Simulation summary

tetragonal ZnYAsO [P4/nmm], (100) surface plane, 7.9-Å-thick slab by HSE06@PBE -> electron affinity (EA) 2.50 eV
hexagonal Cs3OI [P63/mmc] by DFT-PBE -> ε_∞ (isotropic average) 3.378, orientationally averaged refractive index in the long-wavelength limit 1.838
zinc-blende AlAs [F-43m], neutral As-on-Al antisite, 32-atom cell by HSE06@PBE -> calculated largest gap near E_F 0.762 eV, calculated gap between the highest occupied and lowest unoccupied levels 0.762 eV [expt.: undoped AlAs (zinc blende, F-43m): band gap = 2.1 eV (photoresponse of surface barrier contact)]
orthorhombic MgHfB4 [Immm] by PET-MAD-S 1.6 (machine-learned potential) -> transverse wave speed c_T in a polycrystalline solid 4.507 km/s, elastic-constant Debye temperature T_D 690.8 K
orthorhombic Ta3Ge2Si4 [C222] by DFT-PBEsol -> formation energy from the elements -0.48 eV per atom
orthorhombic SnSiO4 [Pmn21], (100) surface plane, 5.9-Å-thick slab by HSE06@PBE -> E_vac − E_VBM 8.90 eV
Ga2Al2N3As [Cm], Pb substituting for Ga (3-fold site), 25% Pb by DFT (LDA) -> average DOS within approximately ±0.4 eV of the Fermi level 0.151 states/eV per atom
wurtzite cadmium monoxide [P63mc], (11-20) surface plane, 3.6-Å-thick slab by DFT-PBEsol -> surface energy γ 0.64 J/m² [expt.: CdO (Fm-3m): mean surface energy = 0.5 J/m² (rough surface enthalpy from heat of dissolution of powder, heat of solution calorimetry)]
VGeSn [Fdd2], (010) surface, 4.5 Å film by DFT-PBEsol -> avg. NN distance r_NN 2.548 angstrom, vertical distance between the film's topmost and bottommost nuclei 3.423 angstrom, minimum interatomic distance 2.423 angstrom
ZnSe (zinc monoselenide), (110) surface plane, 11.9-Å-thick slab by HSE06@PBE -> E_vac − E_VBM 6.34 eV [expt.: ionisation energy = 6.82 eV ((110) face)]
orthorhombic GaIn2 [Fmmm], (010) surface plane, 11.9-Å-thick slab by DFT-PBEsol -> avg. NN distance r_NN 2.992 angstrom, vertical distance between the film's topmost and bottommost nuclei 9.558 angstrom, minimum interatomic distance 2.940 angstrom
TiGeSi [F222], (110) surface, 8.5 Å film by DFT-PBE -> surface energy γ 1.84 J/m²
cubic Cu4I3Cl [P-43m] by SCAN -> calculated electronic band gap 1.31 eV
monoclinic Pt4SSe7 [Pm] by DFT (LDA) -> average DOS within approximately ±0.4 eV of the Fermi level 0.251 states/eV per atom
hcp Re [P63/mmc], neutral Re vacancy, 36-atom cell by DFT-PBEsol -> average DOS within approximately ±0.4 eV of the Fermi level 0.890 states/eV per atom
monoclinic Al5InN6 [Cm] by PET-MAD-S 1.6 (machine-learned potential) -> G_VRH 112.0 GPa, isotropic Young's modulus in the Voigt–Reuss–Hill (VRH) scheme 280.2 GPa